formula, symmetry, system, functional, remark, volume [Å³/atom], experimental value
ZrSiGeO₆, "P2, No. 3", -, MACE-MPA-0 (machine-learned potential), -, 18.7, -
CaPd₂ZrSn₂, "R3m, No. 160", -, SevenNet-l3i5 (machine-learned potential), -, 23.7, -
antiperovskite La₃AlC, -, +1.5% isotropic strain within the (001) plane, PBE+D3(BJ), -, 28.3, -
GaInB₂N₄, "Cm, No. 8", -, SevenNet-0 (machine-learned potential), -, 9.5, -
Rb₂PbO₃, "Cmc2₁, No. 36", -, vdW-DF-cx, -, 20.6, volume 20.34 Å³/atom (diffraction)
GaAl₆P₇, "Cm, No. 8", -3% isotropic strain within the (010) plane, GGA-PBEsol, -, 19.6, -
In₂PSb, "P-4m2, No. 115", -, MACE-MPA-0+D3(BJ) (machine-learned potential), -, 30.1, -
Mg₇S₃Se₂Te₂, "Imm2, No. 44", -, SevenNet-l3i5 (machine-learned potential), -, 27.0, -
GeBiSbSe₄, "I-4m2, No. 119", -, SevenNet-0 (machine-learned potential), -, 27.7, -
MnCoPtNi₅, "Pmmm, No. 47", -1% isotropic strain within the (001) plane, PET-OMat-S (machine-learned potential), -, 11.6, -
bcc Co, -, -, GGA-PBEsol, -, 10.6, Co (Fm-3m): volume 11.17 Å³/atom (diffraction)
Ca₂N, "R-3m, No. 166", -, GGA-PBEsol, -, 23.3, "volume 24.02 Å³/atom (298 K, diffraction)"
In3P2As, Imm2, -, PET-MAD-S 1.6 (machine-learned potential), -, 26.6, -
rutile VO₂, -, -, SevenNet-0 (machine-learned potential), -, 10.4, volume 9.77 Å³/atom (diffraction)
Pb3S2Te, I4/mmm, -1.5% uniaxial strain along [001], PET-OMat-S (machine-learned potential), -, 29.8, -
TiSn₃S₈, "R-3m, No. 166", -, MACE-MPA-0 (machine-learned potential), -, 22.9, -
PtAgCu2, R-3m, -1.6% uniaxial strain along [0001], GGA-PBE, -, 14.4, -
NbMoC2, Pmm2, +0.5% biaxial strain in the (001) plane, SCAN, -, 11.1, -
CrTi₆C₄Al, "P-6m2, No. 187", -, PET-OMat-S (machine-learned potential), -, 12.4, -
NaHF₂, "R-3m, No. 166", -, GGA-PBEsol, -, 11.9, volume 11.98 Å³/atom (diffraction)
CaMn₂Se₃, "P-3m1, No. 164", -, PET-OMat-S (machine-learned potential), not the ground state, 22.3, -
Nb₂W₂SSe₇, "P3m1, No. 156", under 8 GPa, r2SCAN+D3(BJ), -, 18.7, -
AgIn2Bi2, I4mm, -, LDA, -, 25.1, -
Li₂AuGe, "F-43m, No. 216", -, r²SCAN, -, 14.7, volume 14.68 Å³/atom (diffraction)